Simulation summary

Formula, Space group, Case, Theory, Remark, Result, lab value
Ti3Pd2PtIn3, P-62m, +3.6% uniaxial strain along [0001], r2SCAN meta-GGA, -, lattice constant a 7.547 Å; lattice constant c 3.249 Å; density 9.283 g/cm³; mean distance to the nearest neighbour 2.753 Å; shortest distance from Pd to its first shell of neighbours 2.700 Å; longest distance from Pd to its first shell of neighbours 3.249 Å, -
orthorhombic Ge3Se2S, No. 38, -, r²SCAN+rVV10, -, density of states within about 0.2 eV of the Fermi level 0.068 states/eV per atom, -
tetragonal niobium monoxide, No. 119, -, DFT (PBEsol), -, volume 12.4 Å³ per atom, NbO (Pm-3m): volume = 12.44 Å³/atom (diffraction)
K2SF2Cl4, I4/mmm, -, HSE06 hybrid DFT, -, mean electron mass 0.82 electron masses, -
tetragonal Hf5Bi4, No. 87, +1.6% isotropic strain within the (001) plane, MACE-MPA-0 (machine-learned potential), -, "energy relative to the unstrained cell 3.776 meV/atom; mean in-plane stress, positive in tension 1.450 GPa", -
monoclinic Hf3ZrO8, No. 9, -, TASK, -, computed band gap 4.50 eV, -
tetragonal Nb3MoRu2, No. 123, +2% isotropic strain within the (001) plane, HSE06 hybrid DFT, doubtful, density of states within about 0.2 eV of the Fermi level 0.536 states/eV per atom, -
monoclinic In2AlPN4, No. 6, -, r2SCAN meta-GGA, -, mean distance from the P site to its 2 nearest neighbours 1.610 Å, -
tetragonal Nb2AlW12, No. 87, "+3% shear, axes [110] and [001]", PET-MAD-S 1.6 (machine-learned potential), -, energy relative to the unstrained cell 5.056 meV/atom; shear stress 3.398 GPa, -
monoclinic Sr2Mg2ZnHg3Si4, No. 8, -, HSE06 hybrid DFT, -, computed band gap 0.00 eV, -
cubic Rb2CaPbBr6, No. 225, constrained to the Cs2CaPbBr6 lattice, r2SCAN meta-GGA, -, computed smallest direct gap 4.231 eV, -
hexagonal Mo4GaGeC2, No. 187, "-4.5% strain along [0001], no Poisson relaxation", DFT-LDA, -, density of states within about 0.2 eV of the Fermi level 0.511 states/eV per atom, -
orthorhombic MgZnLa2Ge2, No. 71, -, HSE06 hybrid DFT, -, bulk modulus 60 GPa, -
C2N2O6S2, C2/c, at 6 GPa, r²SCAN+D3(BJ), -, volume 10.5 Å³ per atom, -
trigonal Fe3Pt2Ni, No. 156, -, DFT-LDA, -, density of states within about 0.2 eV of the Fermi level 1.067 states/eV per atom; spin polarisation near the Fermi level -63.94 %; largest spin moment on one atom 2.857 μB, -
orthorhombic LaSeO, No. 64, -, r2SCAN meta-GGA, doubtful, hole mass (harmonic mean over directions) 0.599 m_e, -